First-principles data

Q: What does r²SCAN give for KAgSeO4 (P31c, #159)?
A: The valence-band hole effective mass within the ab plane is 2.1 m₀.

Q: What does r²SCAN give for Gd2(C2O4)(HPO3)2·4H2O (P-1, #2)?
A: The electron band mass is 18.00 m₀.

Task: estimate the r²SCAN result for CaNb2O6 (Pbam).
Answer: shear elastic modulus 60.3 GPa, Young modulus 156 GPa, Poisson's coefficient ν 0.29, D_calc 4.54 g/cm³, bulk modulus −V(∂P/∂V) 115 GPa and universal elastic anisotropy (AU) 0.78
Experimentally, CaNb2O6 (orthorhombic, Pbcn) has a density of 4.7 g/cm³ (single crystal, directly measured, not X-ray, direct density measurement).

Q: What does r²SCAN give for MnNi3Ge2 (P63/mmc, #194)?
A: The Mn 3d projected DOS at the Fermi level (states/eV per Mn atom) is 0.52, the Ni 3d projected DOS at the Fermi level (states/eV per Ni atom) is 0.61, the Ge 4s projected DOS at the Fermi level (states/eV per Ge atom) is 0.088 and the Ge 4p projected DOS at the Fermi level (states/eV per Ge atom) is 0.29.

Task: estimate the r²SCAN result for ScPd4Pt (Cmmm).
Answer: reflectivity (450 nm) 60 %, reflectivity (550 nm) 55 %, reflectivity (633 nm) 55 % and reflectivity (650 nm) 56 %

Task: estimate the r2SCAN+rVV10 result for CdI2 (cadmium iodide) (R-3m, #166).
Answer: electron eff. mass (ab plane) 0.45 m₀ and conduction-band effective mass along c 1.8 m₀

Q: What does r²SCAN give for MgFe2Al9 (P6/mmm, #191)?
A: The ρλ figure of merit along the worst transport axis is 38.9 ×10⁻¹⁶ Ω m².

Q: What does r2SCAN+rVV10 give for BaCuAmSe3 (Cmcm, #63)?
A: The magnitude of CQ(Cu) is 7.74 MHz and the highest Cu NQR frequency is 4.00 MHz.

Task: estimate the r2SCAN+rVV10 result for CuCdCl4·4H2O (P-1).
Answer: elastic stiffness constant C11 44.4 GPa, elastic stiffness constant C12 19.3 GPa, elastic stiffness constant C13 27.8 GPa, elastic stiffness constant C22 37.9 GPa, elastic stiffness constant C23 19.3 GPa and elastic stiffness constant C33 53.6 GPa

Task: estimate the r²SCAN result for YScMgZn (P4mm, #99).
Answer: principal component of the electric field gradient at the yttrium site -2.17 ×10²¹ V/m², Y-site field-gradient asymmetry parameter 0.00, principal component of the electric field gradient at the scandium site 1.21 ×10²¹ V/m², Sc-site field-gradient asymmetry parameter 0.00, magnitude of CQ(Sc) 6.44 MHz and highest Sc NQR frequency 1.38 MHz

Q: What does r²SCAN give for Sc4Pt7Ga6 (Im-3m, #229)?
A: The average volume of scandium atoms by Bader partitioning is 10.6 Å^3, the average volume of platinum atoms by Bader partitioning is 21.7 Å^3 and the average volume of gallium atoms by Bader partitioning is 14.1 Å^3.

Task: estimate the r²SCAN result for Na3UPu2S6 (C2/m, #12).
Answer: volume per atom 24 A^3/atom

Q: What does r2SCAN+rVV10 give for NaLi2IBr2 (Cmc21, #36)?
A: The number of electrons in occupied 5p states per I atom is 5.7, the occupied I 5p band centre relative to the VBM is -0.57 eV, the number of electrons in occupied 4p states per Br atom is 5.8 and the occupied Br 4p band centre relative to the VBM is -1.34 eV.

Q: What does r2SCAN+rVV10 give for ordered GeTe0.75S0.25 (P2/c, #13)?
A: The bandgap pressure coefficient αP is -81.3 meV/GPa, the calculated slope of Eg versus the natural logarithm of volume is 2.73 eV, the calculated V(∂Eg^dir/∂V) is 4.12 eV and the bulk modulus −V(∂P/∂V) is 33.6 GPa.

Task: estimate the r²SCAN result for ScF3 (scandium fluoride) (Pm-3m, #221).
Answer: shear elastic modulus 43.9 GPa, Young modulus 115 GPa, Poisson's coefficient ν 0.31, D_calc 2.59 g/cm³, bulk modulus −V(∂P/∂V) 98.6 GPa and universal elastic anisotropy (AU) 5.4
As measured, ScF3 (Pm-3m) has a density of 2.5 g/cm³ and a bulk modulus of 61 GPa (290 K, neutron powder diffraction).

Task: estimate the r2SCAN+rVV10 result for BaAu2GeS4 (I222, #23).
Answer: calculated smallest direct gap including spin–orbit coupling (SOC) 1.12 eV

Q: What does r²SCAN give for AgGaSn2 (P4/mmm, #123)?
A: The incompressibility is 58 GPa.

Task: estimate the r²SCAN result for LaAu4Al8Ge (I4/mmm, #139).
Answer: lightness in the CIE L*a*b* color space 73, CIELAB a* -1, colour coordinate b* -2 and C* 2

Q: What does r²SCAN give for Sr2HfTaO6 (Fm-3m, #225)?
A: The average volume of strontium atoms by Bader partitioning is 16.9 Å^3, the average volume of hafnium atoms by Bader partitioning is 9.9 Å^3, the average volume of tantalum atoms by Bader partitioning is 9.5 Å^3 and the average volume of oxygen atoms by Bader partitioning is 13.7 Å^3.

Q: What does r²SCAN give for Ba3Cu2Al2F16 (P21, #4)?
A: The density of states effective mass for electrons is 17 m₀, the conduction band effective density of states Nc at 300 K is 1.8e+21 cm^-3, the E(next same-spin CB) − E(lowest CB) is 0.00 eV, the spin splitting between the conduction band edges is 0.07 eV, the density-of-states mass md* for holes is 17 m₀ and the effective density of states in the valence band at 300 K is 1.8e+21 cm^-3.

Q: What does r²SCAN give for K2Y2NpO6 (C2/m, #12)?
A: The ΔEf is -3.1 eV per atom.

Q: What does r²SCAN give for Mg2Pd3Sn (R-3m, #166)?
A: The ΔEf is -0.5 eV per atom.

Task: estimate the HSE06 result for Cu2ZnAlS4 (I-42m, #121).
Answer: calculated band gap 0.0 eV

Q: What does r²SCAN give for CaPt6B4 (P-3m1, #164)?
A: The ΔEf is -0.4 eV per atom.

Task: estimate the r²SCAN result for Ca3Pt4Ge4 (Immm, #71).
Answer: imaginary part of the interband dielectric function at 0.5 eV 40, imaginary part of the interband dielectric function at 0.75 eV 30, imaginary part of the interband dielectric function at 1 eV 18, imaginary part of the interband dielectric function at 1.25 eV 15, imaginary part of the interband dielectric function at 1.5 eV 14 and imaginary part of the interband dielectric function at 2 eV 15

Q: What does r2SCAN+U give for Na2Sc2VO6 (C2/m, #12)?
A: The electron band mass is 15.00 m₀.

Task: estimate the r²SCAN result for ErZrSb (I4/mmm, #139).
Answer: plasma energy ħω_p 3.28 eV, square root of the mean-square Fermi velocity 3.30 ×10⁵ m/s, ρλ 17.1 ×10⁻¹⁶ Ω m², smallest intraband plasma frequency 2.73 eV, maximum Drude plasma frequency 3.52 eV and electrical resistivity times electron mean free path (ρ·λ) for transport along the best axis 14.9 ×10⁻¹⁶ Ω m²

Q: What does r2SCAN+U give for Ba3Fe2O8 (C2/m, #12)?
A: The K/G is 2.65, the longitudinal sound velocity vL is 4.61 km/s, the transverse sound velocity is 2.31 km/s, the Debye sound velocity vD is 2.59 km/s, the Debye temperature is 308 K and the amorphous limit of the lattice thermal conductivity is 0.82 W/mK.

Q: What does r²SCAN give for Sc12Cu5Sn (Immm, #71)?
A: The mean Bader effective charge QB of Sc is 1.11 e, the mean Bader effective charge QB of Cu is -2.17 e and the mean Bader effective charge QB of Sn is -2.54 e.

Task: estimate the HSE06 result for Mn3V2O8 (manganese orthovanadate) (I-4, #82).
Answer: calculated Eg^dir 2.87 eV

Q: What does r²SCAN give for Ca3MgPd4 (P4/mmm, #123)?
A: The reflectivity (450 nm) is 50 %, the reflectivity (550 nm) is 63 %, the reflectivity (633 nm) is 73 % and the reflectivity (650 nm) is 73 %.

Task: estimate the r2SCAN+U result for MnTi3O8 (P63mc, #186).
Answer: Curie transition temperature 14 K, mean-field critical temperature 19 K, Weiss temperature 19 K, bandwidth of the spin-wave dispersion 6.8 meV, magnon stiffness constant D 14 meV Å² and exchange stiffness A 0.13 pJ/m